First-principles data

## CdI2-type SiS2 [P-3m1], at 1.5 GPa
HSE06+BSE results
binding energy of the lowest direct exciton: 0.262 eV
refractive index at 589 nm with excitons: 2.867

## ZrTiSe3Te [P3m1, No. 156]
DFT-HSE06 results
remark: doubtful: it includes the strain energy of another functional's geometry
formation energy: -1.30 eV/atom

## Au2In [Fd-3m]
DFT (LDA) results
formation energy: -0.05 eV/atom

## Mg2NbCu3 [P4/mmm]
BEEF-vdW results
formation energy: -0.02 eV/atom

## GeSi6C7 [I-4m2]
DFT-PBEsol results
remark: doubtful
mean electron effective mass: 0.32 m_e

## PbSO [P21212]
DFT (LDA) results
lowest optical phonon at the zone centre (negative if imaginary): 17.45 cm⁻¹

## FeIr7 [Fm-3m]
r2SCAN+SOC results
remark: not the ground state
largest spin moment on one atom: 3.426 μB
largest orbital moment on one atom, in size: 0.080 μB

## Mg2PdGa3 [Pmm2]
HSE12+SOC results
remark: doubtful: the k-mesh, or the interpolation on it, may be too coarse
density of states within about 0.2 eV of the Fermi level: 0.299 states/eV per atom

## NaCuSe [Cmcm], at 4 GPa
DFT-r2SCAN results
longest distance from Se to its first shell of neighbours: 2.262 Å
change in volume: -11.37 %

## Sc2Pd4ZnGa [P4/mmm, No. 123]
DFT-PBEsol results
density of states within about 0.2 eV of the Fermi level: 0.545 states/eV per atom
shear modulus (Hill average): 31.50 GPa
Young's modulus (Hill average): 88.05 GPa
elastic constant C11: 205.4 GPa
elastic constant C12: 86.95 GPa
elastic constant C13: 137.4 GPa

## AgTlGeF6 [P312], -1.5% biaxial strain in the (0001) plane
DFT-PBEsol results
energy relative to the unstrained cell: 1.703 meV/atom
mean in-plane stress, positive in tension: -1.008 GPa

## AlGeP [R3m, No. 160]
DFT-PBEsol results
elastic constant C13: 36.99 GPa
elastic constant C33: 167.4 GPa
elastic constant C44: 37.73 GPa
Poisson's ratio (Hill average): 0.256
Vickers hardness (empirical estimate): 6.996 GPa
longitudinal speed of sound in a polycrystal: 6.447 km/s

## InGa6P7 [R3m, No. 160], biaxially strained by +2% in the (0001) plane
DFT-r2SCAN results
lowest optical phonon at the zone centre (negative if imaginary): 42.36 cm⁻¹

## V2C (divanadium carbide) [R-3m, No. 166]
GAM results
density of states within about 0.2 eV of the Fermi level: 0.943 states/eV per atom
mean Fermi velocity: 2.233 10⁵ m/s
Drude plasma energy (mean over directions): 3.405 eV
Drude plasma energy (in the basal plane): 3.244 eV
Drude plasma energy (along c): 3.707 eV
resistivity times mean free path, ρλ (mean over directions): 10.13 10⁻¹⁶ Ω m²

## Li5AgCu4 [Cmmm, No. 65]
DFT-r2SCAN results
volume: 13.7 Å³/atom

## Ba2Rh2Zn [R-3m, No. 166]
r2SCAN+SOC results
remark: doubtful: it includes the strain energy of another functional's geometry
formation energy: -0.34 eV/atom

## Zn2AuCu [P4/mmm, No. 123]
MACE-MPA-0 (machine-learned potential) results
remark: without LO-TO splitting
highest zone-center phonon frequency: 172 cm-1

## VGe [P213], on the lattice of RuGe
LDA+SOC results
density of states within about 0.2 eV of the Fermi level: 0.558 states/eV per atom

## BaAgAuF6 [C2]
DFT-HSE06 results
remark: doubtful: this method may have relaxed the cell to another structure than the given one
lowest optical phonon at the zone centre (negative if imaginary): 32.49 cm⁻¹

## Ru5TiSi4 [P4/mmm]
SevenNet-l3i5 (machine-learned potential) results
shear modulus (Hill average): 60.84 GPa
Young's modulus (Hill average): 168.9 GPa
elastic constant C11: 332.0 GPa
elastic constant C12: 207.4 GPa
elastic constant C13: 214.9 GPa
elastic constant C33: 319.0 GPa

## ordered Cs0.5K0.5Br [Fm-3m, No. 225]
DFT-r2SCAN results
hole mass (harmonic mean over directions): 1.271 m_e

## LiLaS2 [I41/amd]
DFT-HSE06 results
computed smallest direct gap: 3.252 eV

## Cu2ZnGeS2Te2 [Fmm2, No. 42], pressure: 4 GPa
DFT-r2SCAN results
remark: without LO-TO splitting
highest zone-center phonon frequency: 329 cm-1

## KCu2VO4 [I-42m, No. 121]
DFT-r2SCAN results
mean electron effective mass: 1.05 m_e

## scheelite-type LuVO4 [I41/a], +4.5% shear strain between [100] and [001]
DFT-PBEsol results
remark: without LO-TO splitting
highest zone-center phonon frequency: 828 cm-1
measured: unstrained LuVO4 (I41/a): highest zone-centre phonon 830 cm⁻¹ (Raman)

## BaPbHf2O6 [Imm2, No. 44]
DFT-HSE06 results
computed band gap: 4.85 eV

## half-Heusler ZrRhBi, biaxially strained by +1% in the (001) plane
SCAN results
volume: 21.8 Å³/atom

## CaZrPt2Al [I-4m2, No. 119]
PET-OMAD-S (machine-learned potential) results
remark: without LO-TO splitting
highest zone-center phonon frequency: 302 cm-1

## Mg2Sc6O [Fm-3m]
PET-OMAD-S (machine-learned potential) results
longitudinal speed of sound in a polycrystal: 5.971 km/s
transverse speed of sound in a polycrystal: 3.395 km/s
elastic Debye temperature: 412.6 K

## CrSiTe3 [R-3]
HSE06+D3(BJ) results
largest spin moment on one atom: 3.360 μB
measured: ordered moment 2.8 μB (rhombohedral van der Waals layered, single crystal, for Cr, 2 K, isothermal magnetization)

## Ir2CuZn5 [I4/mmm, No. 139], at the lattice parameters of Ni2CuZn5
DFT-HSE06 results
computed band gap: 0.00 eV

## Ga3PSb2 [P3m1, No. 156]
DFT-PBEsol results
density of states within about 0.2 eV of the Fermi level: 0.050 states/eV per atom